| formula | space group | case | theory | remark | result | experiment |
|---|---|---|---|---|---|---|
| Al2Rh3Fe | P4/mmm, no. 123 | -2.4% biaxial (001) strain at constant perpendicular cell length | rSCAN | - | magnetic moment 0.73 μB/atom | - |
| C5H10N2O6 | P21, no. 4 | - | r2SCAN+D3(BJ) | without LO-TO splitting | maximum zone-center phonon frequency (no LO-TO splitting) 3643 cm^-1 | - |
| PbBaNCl | Pmm2, no. 25 | at 3 GPa | PBEsol | - | cell volume per atom 24.5 A^3/atom | - |
| MoSc6O12 | R-3, no. 148 | - | r2SCAN | - | Hill shear modulus 79.92 GPa; Hill-averaged Young's modulus 208.7 GPa; stiffness matrix element C11 271.2 GPa; stiffness matrix element C12 139.5 GPa; stiffness matrix element C13 117.4 GPa | - |
| delafossite AgInO2 | R-3m, no. 166 | +2.25% shear deformation between [1-100] and [11-20] | SCAN | doubtful | directional harmonic mean hole mass ⟨1/m_h*⟩⁻¹ 0.966 mₑ | - |
| HfCdCu2Se4 | Aem2, no. 39 | - | LDA | doubtful: it includes the strain energy of another functional's geometry | ΔE vs. I-42m order 73.82 meV atom⁻¹ | - |
| Ti4CoAu | P4/mmm | - | LAK | - | DOS near E_F (about ±0.2 eV) 0.529 states/eV per atom; electron spin polarization in an energy window around E_F 11.37 %; largest local spin magnetic moment μ_spin 1.373 μB | - |
| C2N4O4Te3 | C2/c, no. 15 | +2.4% [010] uniaxial strain | HSE06+D3 | - | longest center-to-vertex distance in the O coordination polyhedron 1.241 Å; ⟨ε_⊥⟩ -0.117 % | - |
| ZnMnGe | P4/nmm | - | PET-OMat-S (machine-learned potential) | not the ground state; without LO-TO splitting | maximum zone-center phonon frequency (no LO-TO splitting) 267 cm^-1 | - |
| TiWCa2O6 | C2/m, no. 12 | - | PBEsol | - | wavenumber of the lowest-lying optical phonon at the Brillouin zone centre (negative if imaginary) 93.14 cm^-1 | - |
| Pb2Cd3SeTe4 | I4mm | on the lattice of Pb2Zn3SeTe4 | PBEsol | - | DOS near E_F (about ±0.2 eV) 0.179 states/eV per atom | - |
| calcium silicofluoride | R-3, no. 148 | - | PBEsol | - | wavenumber of the lowest-lying optical phonon at the Brillouin zone centre (negative if imaginary) 75.78 cm^-1; photon energy at which the absorption coefficient reaches 10 μm⁻¹ 8.826 eV; reflectance at 589 nm 2.760 %; 589 nm refractive index 1.398; extinction coefficient at 589 nm 0.000; 193 nm refractive index 1.485 | - |
| NbTaC2 | P-6m2, no. 187 | - | HSE06 | - | DOS near E_F (about ±0.2 eV) 0.280 states/eV per atom | - |
| La2Ni3ZnSb4 | P-4m2 | +1% uniaxial strain along [110] | HSE06 | doubtful: the average over energy may be far from the value at the Fermi level itself, and can even change the other way | DOS near E_F (about ±0.2 eV) 0.261 states/eV per atom | - |
| Zn4CdMgO6 | P3m1, no. 156 | - | r2SCAN | - | enthalpy of formation -1.75 eV per atom | - |
| Co6FeHf2 | C2/m, no. 12 | - | PET-OMat-S (machine-learned potential) | - | wavenumber of the lowest-lying optical phonon at the Brillouin zone centre (negative if imaginary) 80.30 cm^-1 | - |
| C2N2S3 | Pnma, no. 62 | at 6 GPa | r2SCAN+D3(BJ) | - | cell volume per atom 15.0 A^3/atom | C2N2S3 (Pnma) at ambient pressure: volume = 19.37 Å³/atom (diffraction) |
| InPt4Fe3 | Pmmm, no. 47 | - | PBEsol | - | cell volume per atom 14.4 A^3/atom | - |
| Zn2PtO4 | Cmmm | - | r2SCAN | - | enthalpy of formation -1.17 eV per atom | - |
| InAu2Ag | Cmc21, no. 36 | - | r2SCAN | - | DOS near E_F (about ±0.2 eV) 0.282 states/eV per atom | - |
| H5NCl2 | Imm2, no. 44 | - | PBEsol+D3 | - | cell volume per atom 12.5 A^3/atom | - |
| Nb3Ba4LiO12 | Im-3m, no. 229 | - | PBEsol | - | median energy of optical excitations 7.352 eV; Poisson's ratio ν_H in the Hill approximation 0.239; longitudinal wave speed c_L in a polycrystal 6.241 km s⁻¹; transverse elastic wave velocity in the polycrystal 3.653 km s⁻¹; Debye temperature from elastic wave velocities 505.1 K | - |
| Cs2MoOBr5 | I4mm | - | PBEsol+DMFT | - | maximum dynamically screened moment of a d shell in the paramagnetic state 0.947 μB; largest instantaneous d-shell magnetic moment 1.769 μB | - |
| NiCd6 | R-3, no. 148 | - | HSE06 | - | enthalpy of formation 0.05 eV per atom | - |